Computed values

compound, space group, functional, remark, ΔEf [eV atom⁻¹], experiment
NaIn2GaF6, "Fm-3m, no. 225", DFT (LDA), -, -2.45, -
RuMo5Al2, "P-4m2, no. 115", DFT-PBEsol, -, -0.22, -
MoRu, "P2_1/m, no. 11", DFT-HSE06, doubtful: it includes the strain energy of another functional's geometry, 0.20, -
AuPAs, "P3m1, no. 156", DFT-r2SCAN, -, 0.14, -
Ag2AlBSe4, I-4, DFT-PBEsol, -, -0.31, -
ZnCd2HgSe4, Cm, DFT-r2SCAN, -, -0.64, -
AuHg2AlS4, "I-42m, no. 121", DFT-r2SCAN, -, -0.48, -
AgCuAl4, "P4/mmm, no. 123", DFT-PBEsol, -, -0.11, -
AgGaSe2, "P-4m2, no. 115", BEEF-vdW, -, -0.42, "AgGaSe2 (I-42d): formation enthalpy = -0.6203 eV/atom (298 K, EMF)"
Cd2ZnF6, P-3m1, DFT-r2SCAN, -, -2.37, -
WNbS2Se2, "R3m, no. 160", MACE-MPA-0 (machine-learned potential), doubtful: it includes the strain energy of another functional's geometry, -0.78, -
HfRuIrIn, "F-43m, no. 216", RPA@r2SCAN, -, -0.68, -
MoAu6Al, P4/mmm, DFT-HSE06, not the ground state, 0.10, -
Li2BeSi, "F-43m, no. 216", DFT (LDA), -, -0.22, -
V6C3N2, "C2/m, no. 12", DFT-PBEsol, -, -0.88, -
NaK2Rb2F5, "C2/m, no. 12", AM05, doubtful: it includes the strain energy of another functional's geometry, -2.60, -
TiMo4Al3, "I4/mmm, no. 139", PET-OMat-S (machine-learned potential), -, -0.11, -
ZrAsSe, Immm, optB88-vdW, -, -1.16, -
Sc2RuPt, P4/mmm, DFT-PBEsol, -, -0.96, -
Ti2MoSn, "Ama2, no. 40", WC, doubtful: it includes the strain energy of another functional's geometry, -0.27, -
Cs2PtI2Br2, "Pmm2, no. 25", DFT-HSE06, -, -1.30, -
CdAl2O4, "P-42m, no. 111", MS2, doubtful: it includes the strain energy of another functional's geometry, -2.34, "CdAl2O4 (Fd-3m): formation enthalpy = -1917 kJ/mol (298 K, Kubaschewski's thermochemical tables)"
ordered Sn0.5Ge0.3Si0.2, "R3m, no. 160", DFT-HSE06, -, 0.16, -
VRu, "P4/mmm, no. 123", revTPSS, -, -0.22, -
NbTiSi4, "C2/m, no. 12", SG4, -, -0.60, -
NbW3, Immm, DFT (LDA), -, -0.07, -
B2AsSb, "R3m, no. 160", SG4, -, 0.25, -
KIn3F4, "Pm, no. 6", DFT-PBEsol, -, -1.90, -
YIn2ScO6, "P1, no. 1", DFT-PBEsol, -, -2.60, -
Cu2HgTiSe2Te2, "Fmm2, no. 42", PET-OMAD-S (machine-learned potential), -, -0.31, -
MgIrGa, "I4mm, no. 107", DFT-r2SCAN, -, -0.47, -
MnNi5, "Cmmm, no. 65", DFT-HSE06, -, -0.20, -